Simulation summary

1. AlCu (P-6m2): r2SCAN volume 13.2 Å³ per atom [experiment: AlCu (C2/m): volume = 14.03 Å³/atom (diffraction)]
2. (110) CuAu-type LiBi surface, film thickness 14.1 Å: AM05 (remark: doubtful) surface energy 0.49 J/m²